Within MS0, PbHg₄Se₂Te₃ in No. 119 is found to have a formation energy of -0.19 eV/atom.

Within DFT-PBEsol, Pd₈SeS in No. 81 (-0.8% [100] uniaxial strain) is found to have a density of states within about 0.2 eV of the Fermi level of 0.478 states/eV per atom, an energy relative to the unstrained cell of 0.425 meV/atom and a uniaxial stress, positive in tension of -1.152 GPa.

Within DFT (LDA), K₂RuCl₆ (potassium hexachlororuthenate(IV)) in No. 164 is found to have a net magnetic moment of 0.22 μB/atom.

Li₂MnGeSe₄ in No. 121 (UUD spin structure) was studied in DFT-PBEsol, where its net magnetic moment equals 0.21 μB/atom.

Au3AgBi2In2 in Cm was studied in DFT-r2SCAN, where its density of states within about 0.4 eV of the Fermi level equals 0.359 states/eV per atom.

NiS₂ (nickel disulfide) in No. 58 was studied in DFT-r2SCAN, where its volume equals 14.9 Å³/atom. Experimentally, NiS2 (Pa-3) has a volume of 15.32 Å³/atom (295 K, diffraction).

Ta₅W₂ in No. 166 was studied in MS-PBEl, where its density of states within about 0.2 eV of the Fermi level equals 0.953 states/eV per atom.

ZrTi₂Pd₅ in No. 44 was studied in r²SCAN+D3(BJ), where its density of states within about 0.4 eV of the Fermi level equals 0.646 states/eV per atom.